First-principles data

ZrSn4S8Se2 [P3m1], +1% (0001) biaxial strain
functional: HSE06@PBE
calculated energy gap: 1.5 eV

intermetallic MnFe2Ni3 [C2/m], -0.5% (100) biaxial strain
functional: PBEsol
calculated energy gap: 0.0 eV

α-AlPO4, under uniaxial strain of -1.5% in the [11-20] direction
functional: PBE
calculated energy gap: 5.8 eV
lab value: unstrained AlPO4 (phase not stated): optical gap 8.1 eV

WSeTe, 2D sheet
functional: PW91
calculated energy gap: 1.3 eV

HfPtSSe3, 2D sheet, +2% in-plane biaxial strain
functional: HSE06@PBE
calculated energy gap: 1.4 eV

PbTaCSn [P3m1]
functional: PBE
calculated energy gap: 0.0 eV

titanium niobium aluminum carbide TiNbAlC [P-6m2], +0.8% (0001) biaxial strain
functional: r²SCAN
calculated energy gap: 0.0 eV

Cd5Se3Te2 [Imm2], +3.38% shear strain between [100] and [001]
functional: PBE
calculated energy gap: 0.2 eV
lab value: CdSe0.6Te0.4 (hexagonal, P63mc): band gap 1.55 eV (film, optical absorption)

intermetallic Ni3Cu3Sn2 [R3m]
functional: PBEsol
calculated energy gap: 0.0 eV

lanthanum nitride LaN [P6_3mc], in the AcN lattice
functional: r2SCAN+SOC
calculated energy gap: 1.5 eV

sodium lanthanum zirconium oxide Na2La2Zr3O10 [I4/mmm], in the Na2La2Ti3O10 lattice
functional: r²SCAN
calculated energy gap: 3.7 eV

PbGeS2 [Pmc21]
functional: GW (G0W0@PBE)
calculated energy gap: 1.2 eV